Simulation summary

With DFT (LDA), we obtain for ordered Sn0.5Ge0.5Se2 (P21/c, monoclinic) (-0.8% axial strain in the [010] direction) a theoretical bandgap of 0.0 eV.

Calculations on Ta3WSe8 (Cmmm, orthorhombic) with WC yield a theoretical bandgap of 0.0 eV.

With r²SCAN+rVV10, we obtain for an isolated sheet of ordered GeSe0.5Te0.5 a theoretical bandgap of 0.7 eV.

With HSE06@PBE, we obtain for ordered Ge0.5Si0.5O2 (P-3m1, trigonal) a theoretical bandgap of 5.6 eV.

Calculations on hexagonal-diamond germanium (P63/mmc, hexagonal) (uniaxial ε_[11-20] = +3%, ε⊥ = 0) with RPBE yield a theoretical bandgap of 0.0 eV.

Calculations on ordered TiSi0.625Ge0.375 (Pm, monoclinic) (uniaxial ε_[010] = +3%, ε⊥ = 0) with DFT-PBE yield a theoretical bandgap of 0.0 eV.

With DFT-HSE06, we obtain for ordered GeSe0.4Te0.6 (R-3m, rhombohedral) (at p = 1 GPa) a theoretical bandgap of 0.4 eV.

Calculations on La2NCl3 (Ibam, orthorhombic) (under biaxial strain of -0.5% in the (001) plane) with HSE06@PBE yield a theoretical bandgap of 4.6 eV.

With HSE06@PBE, we obtain for ordered MgSe0.75Te0.25 (P3m1, trigonal) (-0.8% axial strain in the [1-100] direction) a theoretical bandgap of 2.4 eV.

Calculations on Na6CS (Pmmm, orthorhombic) (at p = 4.5 GPa) with DFT-PBEsol yield a theoretical bandgap of 0.0 eV.

Calculations on SrPbHfTiO6 (Pmm2, orthorhombic) with DFT-PBEsol yield a theoretical bandgap of 2.4 eV.

Calculations on ordered ZnS0.6Te0.4 (R3m, rhombohedral) with PBEsol+D3(BJ) (remark: doubtful: the gap is so narrow that the bands may be crossed or inverted) yield a theoretical bandgap of 0.1 eV.

With DFT (LDA), we obtain for PbSnCl4 (C2/m, monoclinic) a theoretical bandgap of 2.3 eV.

With DFT-PBEsol, we obtain for Bi3SbO7 (P-1, triclinic) a theoretical bandgap of 2.1 eV. Experiment gives Bi3SbO7 (P-1) a band gap of 2.71 eV (powder, UV-vis diffuse reflectance).

With LAK, we obtain for Cd5HgTe6 (C2/m, monoclinic) (at p = 3 GPa) a theoretical bandgap of 0.0 eV.

With HSE06@PBE, we obtain for zinc-blende ZnTe a theoretical bandgap of 2.2 eV. Experimentally, ZnTe (F-43m) has a band gap of 2.26 eV (cubic, 300 K).